crystal; symmetry; case; functional; remark; result; measured
MnNi3Al2; P4/mmm; -; PBEsol; -; "C13 155.9 GPa; C33 202.4 GPa; C44 125.7 GPa; maximum local spin moment 3.417 Bohr magnetons; magnetocrystalline anisotropy energy E_MCA (positive favors an easy axis) -0.004 meV per atom; uniaxial magnetocrystalline anisotropy constant Ku (positive for easy axis) -0.058 MJ/m³"; -
Pt5Cu; Cmmm; -; r2SCAN; -; density of states within about 0.2 eV of the Fermi energy 0.957 states/eV per atom; -
1T-TaS2; -; -2% uniaxial strain along [11-20]; rev-vdW-DF2; -; V/N 18.9 A^3/atom; unstrained TaS2 (Fmm2): volume = 35.06 Å³/atom (diffraction)
Pb2MgZnSe4; Pmmm; on the lattice of Pb2CdZnSe4; vdW-DF2; -; density of states within about 0.2 eV of the Fermi energy 0.305 states/eV per atom; -
SrLi2Se2; I41/amd; -; GW (G0W0 from r²SCAN); -; calculated band gap 4.05 eV; -
Al5Sb4As; R-3m; -; LDA; -; density of states within about 0.2 eV of the Fermi energy 0.435 states/eV per atom; -
Mn2FeCo4Ni5; Pmm2; -; r2SCAN; -; magnetic moment per atom 1.66 μB per atom; -
Ti3Ga3Al2; Pmmm; -; HSEsol; -; V/N 15.2 A^3/atom; -
CrFe2Ni5; I4/mmm; -3% biaxial strain in the (001) plane; LDA; doubtful; calculated band gap 0.00 eV; -
CdSnZn2Te4; I-4; -; LMBJ; -; directionally averaged hole effective mass (harmonic mean) 0.573 m0; -
BaMgAg2Au3; C2; -; MACE-MPA-0 (machine-learned potential); without LO-TO splitting; top zone-centre optical mode 230 1/cm; -
Nb4O5; P4_2/nmc; +1.2% biaxial strain in the (100) plane; r2SCAN; -; V/N 12.0 A^3/atom; unstrained Nb4O5 (P42/nmc): volume = 11.83 Å³/atom (diffraction)